Calculated properties

With PW91, we obtain for PbZrO3 in P4mm (+2% biaxial strain in the (001) plane) a mean electron effective mass of 0.34 electron masses.
Calculations on PbSbAsO6 in P312 (+2.4% biaxial strain in the (0001) plane, other dimensions held) with LDA yield an energy relative to the unstrained cell of 17.29 meV/atom and a mean in-plane stress, positive in tension of 8.607 GPa.
With SevenNet-l3i5 (machine-learned potential), we obtain for Ni2OSe in R-3m a bulk modulus of 157 GPa.
With PBEsol, we obtain for Fe6PtNi in P4/mmm a net magnetic moment of 2.12 μB per atom.
With r2SCAN, we obtain for BaTi2Cr2O9 in Pmmn a largest spin moment on one atom of 2.170 μB.
With r2SCAN, we obtain for ordered Si0.5Ge0.25Sn0.25 in P3m1 (+3% biaxial strain in the (0001) plane) an energy relative to the unstrained cell of 21.56 meV/atom and a mean in-plane stress, positive in tension of 4.564 GPa.
As measured, CrPO4 (Cmcm) has an ordered moment of 2.55 μB (for Cr, give or take 0.1, at 5 K, by neutron diffraction, on a powder). With SCAN, we obtain for beta-CrPO4 in Cmcm (remark: not the ground state) a hole mass (harmonic mean over directions) of 2.231 m_e and a largest spin moment on one atom of 2.837 μB.
With PBEsol+D3, we obtain for Mg2CdZn3O6 in P3m1 a calculated smallest direct gap of 1.444 eV.
With PBE+U, we obtain for Sr2CoZn2F10 in C2/m a lattice constant a of 18.44 Å, a lattice constant b of 6.050 Å, a lattice constant c of 7.640 Å and a β of the conventional cell of 110.2 °.
With MACE-MPA-0 (machine-learned potential), we obtain for MoFeCo3Cu3 in P-4m2 an elastic constant C44 of 107.8 GPa.
With PET-OMAD-S (machine-learned potential), we obtain for GePb3 in P2/m a volume of 27.9 Å³ per atom.
With PET-OMat-S (machine-learned potential), we obtain for PtAuZn2Ge2 in R3m an elastic constant C44 of 9.52 GPa, a Poisson's ratio (Hill average) of 0.438, a longitudinal speed of sound in a polycrystal of 3.322 km/s, a transverse speed of sound in a polycrystal of 1.104 km/s and an elastic Debye temperature of 140.7 K.